compound & symmetry & theory & remark & ratio of bulk to shear moduli (K/G) & longitudinal sound velocity [km s⁻¹] & S-wave velocity VS [km s⁻¹] & average speed of sound [km s⁻¹] & Debye temperature (ΘD) [K] & minimal lattice thermal conductivity (k_min) [W m-1 K-1] & experimental value \\
\hline
CaRh3Y2 & P4/mmm & DFT-r2SCAN & metallic, and in good metals electrons carry most of the heat & 2.55 & 4.47 & 2.27 & 2.54 & 279 & 0.68 & - \\
Mg31O32Zn & Pm-3m & DFT-r2SCAN & - & 1.26 & 9.63 & 5.98 & 6.59 & 933 & 2.7 & - \\
Ti5MoAl2 & I4/mmm & DFT-r2SCAN & metallic, and in good metals electrons carry most of the heat & 2.04 & 6.59 & 3.59 & 4.00 & 469 & 1.2 & - \\
BiCu2LaO2Se2 & P4mm & DFT-r2SCAN & - & 2.87 & 3.92 & 1.91 & 2.15 & 245 & 0.63 & - \\
Ag2NiS4V & P-42m & DFT-r2SCAN & - & 2.49 & 3.50 & 1.79 & 2.01 & 208 & 0.48 & - \\
Hf3Mn & Immm & DFT-r2SCAN & metallic, and in good metals electrons carry most of the heat & 1.75 & 4.23 & 2.41 & 2.68 & 299 & 0.71 & - \\
SrIn2SnO6 & R-3 & DFT-r2SCAN & - & 1.92 & 5.38 & 2.98 & 3.32 & 396 & 1.0 & - \\
Nb6RuV & I4/mmm & DFT-r2SCAN & metallic, and in good metals electrons carry most of the heat & 3.06 & 5.52 & 2.63 & 2.96 & 344 & 0.91 & - \\
Co3NiRh4 & I4/mmm & DFT-r2SCAN & metallic, and in good metals electrons carry most of the heat & 2.30 & 5.74 & 3.01 & 3.37 & 430 & 1.2 & - \\
ClEuO3Ti & C2/m & DFT-r2SCAN & - & 2.28 & 5.40 & 2.84 & 3.18 & 380 & 1.0 & - \\
Ba3AgSb2O9 & P-3m1 & DFT-r2SCAN & metallic, and in good metals electrons carry most of the heat & 2.59 & 5.34 & 2.70 & 3.02 & 370 & 1.0 & - \\
La2Ni3AgSn4 & P-4m2 & DFT-r2SCAN & metallic, and in good metals electrons carry most of the heat & 2.67 & 4.21 & 2.10 & 2.36 & 254 & 0.61 & - \\
O5TaW & C2/c & r2SCAN+U & - & 2.13 & 6.50 & 3.49 & 3.90 & 505 & 1.4 & - \\
CoGe4La2Pt & Amm2 & DFT-r2SCAN & metallic, and in good metals electrons carry most of the heat & 1.95 & 4.37 & 2.41 & 2.69 & 294 & 0.69 & - \\
AuBiPd6 & Fm-3m & DFT-r2SCAN & metallic, and in good metals electrons carry most of the heat & 4.64 & 3.94 & 1.61 & 1.83 & 215 & 0.62 & - \\
CaInY & P63/mmc & DFT-r2SCAN & metallic, and in good metals electrons carry most of the heat & 1.40 & 4.37 & 2.65 & 2.93 & 283 & 0.57 & - \\
La5Sn4 & Pnma & DFT-r2SCAN & metallic, and in good metals electrons carry most of the heat & 2.10 & 3.52 & 1.90 & 2.12 & 195 & 0.39 & - \\
GaMg2Pd4Sn & R-3m & DFT-r2SCAN & metallic, and in good metals electrons carry most of the heat & 2.81 & 4.68 & 2.30 & 2.58 & 306 & 0.82 & - \\
LiPtSnY & F-43m & DFT-r2SCAN & - & 1.85 & 4.41 & 2.47 & 2.75 & 308 & 0.74 & - \\
Pd3AuO6 & Cmmm & DFT-r2SCAN & metallic, and in good metals electrons carry most of the heat & 3.58 & 5.41 & 2.44 & 2.75 & 361 & 1.1 & - \\
NbO8Sr6 & Fm-3m & DFT-r2SCAN & - & 1.65 & 5.95 & 3.44 & 3.82 & 441 & 1.1 & - \\
Au6CaZn6 & Immm & DFT-r2SCAN & metallic, and in good metals electrons carry most of the heat & 4.34 & 3.40 & 1.43 & 1.61 & 188 & 0.53 & - \\
Al4MgNi & Cmcm & DFT-r2SCAN & metallic, and in good metals electrons carry most of the heat & 1.87 & 6.95 & 3.88 & 4.32 & 508 & 1.3 & - \\
BaPPt & P21/c & r2SCAN+rVV10 & metallic, and in good metals electrons carry most of the heat & 2.39 & 3.80 & 1.97 & 2.21 & 225 & 0.51 & BaPPt (cubic LaIrSi-type, P213): Debye temperature = 227 K (ceramic, calorimetric, heat capacity) \\
GeLa4SbSe2 & P2/m & r2SCAN+rVV10 & metallic, and in good metals electrons carry most of the heat & 1.73 & 4.31 & 2.46 & 2.73 & 260 & 0.52 & - \\
CaO3Se & P21/c & r2SCAN+rVV10 & - & 1.90 & 3.81 & 2.12 & 2.36 & 277 & 0.70 & - \\
BaSrNiRh & R3m & r2SCAN+rVV10 & metallic, and in good metals electrons carry most of the heat & 2.83 & 2.67 & 1.31 & 1.47 & 138 & 0.29 & - \\
WCr5 & Cmmm & DFT-r2SCAN & metallic, and in good metals electrons carry most of the heat & 1.14 & 5.77 & 3.67 & 4.03 & 507 & 1.3 & - \\
AsBa5In2 & I4/mcm & DFT-r2SCAN & metallic, and in good metals electrons carry most of the heat & 2.50 & 2.59 & 1.32 & 1.48 & 128 & 0.24 & - \\
In3Pd12Ta & P4/mmm & DFT-r2SCAN & metallic, and in good metals electrons carry most of the heat & 2.68 & 4.65 & 2.32 & 2.60 & 309 & 0.82 & - \\
Ca6Sb3P & P21/c & r2SCAN+rVV10 & - & 2.24 & 4.28 & 2.26 & 2.53 & 235 & 0.48 & - \\
CoGeY & P4/nmm & DFT-r2SCAN & metallic, and in good metals electrons carry most of the heat & 1.58 & 5.01 & 2.93 & 3.25 & 366 & 0.86 & - \\